MoFeO4 in P2/c, monoclinic by r2SCAN+U → density 4.77 g/cm^3, decomposition energy ΔEd (compound minus competing phases) 67 meV/atom [lab value: MoFeO4 (β (MnMoO4 type, monoclinic), C2/m): density = 4.368 g/cm³ (X-ray density)]
CuCsSe4 in P2_1, monoclinic by DD-r2SCANH with spin-orbit coupling → offset of the lowest direct gap above the band gap computed with DD-r²SCANH 0.03 eV
VCr2O5 in Cc, monoclinic by r²SCAN → E_f -2.48 eV/atom
Al2Zn2S5 in R-3m, rhombohedral by r2SCAN+rVV10 → bulk modulus B0 47 GPa
La3KP2S2 in R-3m, rhombohedral by HSE06 → computed electronic band gap 1.13 eV
TiCaO3 in R-3, rhombohedral by HSE06 → V/N 12.1 Å^3/atom [lab value: TiCaO3 (Pnma): volume = 11.17 Å³/atom (298 K, diffraction)]
AlOHF2 in C2/c, monoclinic by r²SCAN → E_f -2.94 eV/atom
TcWNa2O6 in P2_1/m, monoclinic by r²SCAN → density 6.27 g/cm^3, decomposition energy ΔEd (compound minus competing phases) 19 meV/atom, cohesive energy of the solid 5.46 eV/atom
VMgO3 in C2/m, monoclinic by the learned potential PET-OMATPES, at its own relaxed structure and not DFT's → mean atomic volume of the MLFF-optimized structure 12.89 Å^3/atom, MLFF-predicted E_form after MLFF relaxation -2.730 eV/atom, ΔE_MLIP vs. competing phases (all phases MLIP-relaxed) 42 meV/atom [lab value: VMgO3 (Cmmm): volume = 13.88 Å³/atom (diffraction)]
Ni3Fe2Ca in P6/mmm, hexagonal by r²SCAN → maximum local magnetic moment 3.00 μ_B, magnetization 1.03 T, absolute DOS spin polarization at EF 35 %, FM stabilisation energy against the most favourable competing order 71 meV per magnetic atom
Re2EuB6 in Immm, orthorhombic by r²SCAN → E_f -0.40 eV/atom
LuAsTe in P4/nmm, tetragonal by r²SCAN → bulk modulus B0 68 GPa
Th2ScAgSe6 in P2_1/c, monoclinic by r2SCAN+D4 → density 7.32 g/cm^3, decomposition energy ΔEd (compound minus competing phases) 16 meV/atom
Mn2Cl5 in P2_1, monoclinic by r2SCAN+U+rVV10 → computed min. direct gap 0.70 eV
Li8V9O40As7 in Pm, monoclinic by r2SCAN+U → V/N 11.4 Å^3/atom
ThSiAs in P4/nmm by r2SCAN+rVV10 → density 7.95 g/cm^3, cohesive energy of the solid 5.55 eV/atom, D(EF) 0.543 per eV per atom